First-principles data

Within PBEsol, Na6S5O in P3 is found to have a formation energy of -0.9 eV per atom.
MnCoB2 in I-4m2 was studied in PET-OMat-S (machine-learned potential), where its bulk modulus equals 280 GPa.
Within PET-OMAD-S (machine-learned potential), HfZrSi4 in Pmma (biaxially strained by +0.5% in the (010) plane) is found to have a volume of 16 Å³ per atom.
Within PBEsol, a two-dimensional (2D) nanosheet of ZnIn2Te4 is found to have a mean distance to the nearest neighbour of 2.745 Å, a height between the outermost atoms of 10.83 Å, a lattice constant a of 4.320 Å and a mean distance from the Te site to its first shell of neighbours of 2.777 Å.
LiLaSn2O6 in I-42m was studied in RPBE, where its theoretical band gap equals 2.4 eV.
Ni4PdCuSn2 in R-3m was studied in PET-OMat-S (machine-learned potential), where its elastic constant C11 equals 240.5 GPa, its elastic constant C12 equals 126.9 GPa, its elastic constant C13 equals 92.94 GPa, its elastic constant C33 equals 265.3 GPa and its elastic constant C44 equals 25.10 GPa.
Ru4GeSi3 in Pm was studied in PBEsol, where its volume equals 14 Å³ per atom.
Sr2HfTiO6 in Fm-3m was studied in r2SCAN, where its energy relative to the Amm2 structure equals -9.50 meV/atom.
Within HSE06, Sn2GeSiO8 in Pm (remark: doubtful: it includes the strain energy of another functional's geometry) is found to have an energy relative to the P2/m order of 3.750 meV/atom.
Within LDA, HfV2TiSi8 in Cm (biaxially strained by +0.5% in the (001) plane) is found to have a density of states within about 0.4 eV of the Fermi level of 0.481 states/eV per atom.
Within SevenNet-l3i5 (machine-learned potential), vacancy-ordered double perovskite Cs2WCl6 in Fm-3m is found to have a longitudinal speed of sound in a polycrystal of 1.950 km/s, a transverse speed of sound in a polycrystal of 0.949 km/s and an elastic Debye temperature of 99.05 K.
Within PBE, HfTiSi4 in F222 is found to have a volume of 15 Å³ per atom.
CoZn2O3 in Cmc21 (no spin) was studied in revTPSS (remark: doubtful: it includes the strain energy of another functional's geometry), where its energy relative to the ferromagnetic start equals 942.5 meV per Co atom.
Sc3In2N5 in I4/mmm was studied in WC, where its theoretical smallest direct gap equals 0.305 eV.
In2BN3 in Cmc21 was studied in PET-OMAD-S+D3(BJ) (machine-learned potential), where its shear modulus (Hill average) equals 94.80 GPa, its Young's modulus (Hill average) equals 244.5 GPa, its Poisson's ratio (Hill average) equals 0.290, its longitudinal speed of sound in a polycrystal equals 6.754 km/s, its transverse speed of sound in a polycrystal equals 3.676 km/s and its elastic Debye temperature equals 546.6 K.
Ta5Cr5N12 in P321 was studied in PBEsol, where its formation energy equals -0.9 eV per atom.
Within RPBE, rhombohedral GeTe is found to have an elastic constant C33 of 21.93 GPa, an elastic constant C44 of 17.90 GPa, a Poisson's ratio (Hill average) of 0.197, a longitudinal speed of sound in a polycrystal of 2.932 km/s, a transverse speed of sound in a polycrystal of 1.801 km/s and an elastic Debye temperature of 191.7 K. As measured, it has a Poisson's ratio of 0.27 (resonant ultrasound spectroscopy at room temperature), a longitudinal speed of sound of 3437 m/s, a transverse speed of sound of 1.74 km/s (polycrystal, 300 K, resonant ultrasound) and a Debye temperature of 215.3 K (rhombohedral, ceramic, 300 K, from elastic constants, derived from ultrasonic sound velocities).
Within r2SCAN, V2MoS6 in P42/mnm (at 5 GPa) is found to have a volume of 17 Å³ per atom.
Within PET-MAD-S 1.6 (machine-learned potential), SnGe9Si6 in P3m1 is found to have a volume of 22 Å³ per atom.
Within PBE0, diamond (C) is found to have a theoretical band gap of 6.0 eV. Measurements on it find a band gap of 5.4 eV (diamond, 0 K).
Within PBEsol, WO3 in Pm-3m is found to have a formation energy of -2.2 eV per atom. Experiment gives it a formation enthalpy of -843 kJ/mol (ReO3 type).
ScGa2AlN4 in P3m1 (+2.4% biaxial strain in the (0001) plane) was studied in PBE, where its hole mass (harmonic mean over directions) equals 1.870 m_e, its energy relative to the unstrained cell equals 13.49 meV/atom and its mean in-plane stress, positive in tension equals 7.164 GPa.
Within PET-MAD-S 1.6 (machine-learned potential), Na2Li3F5 in I4/mmm (+3% (001) biaxial strain, out-of-plane dimension fixed) is found to have an energy relative to the unstrained cell of 7.387 meV/atom and a mean in-plane stress, positive in tension of 3.616 GPa.
In2PAs in P-4m2 (+2% (110) biaxial strain, out-of-plane dimension fixed) was studied in GFN1-xTB (tight binding) (remark: without LO-TO splitting), where its highest zone-center phonon frequency equals 305 cm⁻¹.
Within PBEsol, Hf3C2N in C2/m (biaxially strained by +2.25% in the (010) plane) is found to have a density of states within about 0.4 eV of the Fermi level of 0.201 states/eV per atom, an energy relative to the unstrained cell of 21.46 meV/atom and a mean in-plane stress, positive in tension of 12.44 GPa.
TiVI6 in P-31m (-0.5% uniaxial strain along [0001]) was studied in PBE, where its density of states within about 0.2 eV of the Fermi level equals 0.588 states/eV per atom, its spin polarisation near the Fermi level equals 57.58 % and its largest spin moment on one atom equals 2.037 μB.
Ti2InC MAX phase (biaxially strained by +0.75% in the (11-20) plane) was studied in PBEsol, where its lattice constant a equals 3.123 Å, its lattice constant c equals 14.13 Å, its density equals 6.223 g/cm³, its mean distance to the nearest neighbour equals 2.336 Å, its shortest distance from C to its first shell of neighbours equals 2.108 Å and its longest distance from C to its first shell of neighbours equals 2.119 Å. Experimentally, unstrained Ti2InC (MAX phase, P63/mmc) has a = 3.13, c = 14.06 Å. Experimentally, unstrained Ti2InC (P63/mmc) has a density of 6.2 g/cm³ (theoretical density from lattice parameters).
Within PBE+D3(BJ), PbGeSiN4 in Pm is found to have a theoretical smallest direct gap of 0.535 eV.
SnSi5 in P3m1 (biaxially strained by +1.2% in the (0001) plane) was studied in LDA, where its theoretical smallest direct gap equals 0.446 eV.
Within LDA, BP in P63/mmc is found to have a volume of 16 Å³ per atom. Measurements on BP (F-43m) find a volume of 11.68 Å³/atom (diffraction).
HfTiGe2Si2 in C2 (-1.6% uniaxial strain along [001]) was studied in SCAN, where its density of states within about 0.2 eV of the Fermi level equals 0.323 states/eV per atom.
TiSiO4 in P21 was studied in r2SCAN, where its formation energy equals -3.1 eV per atom.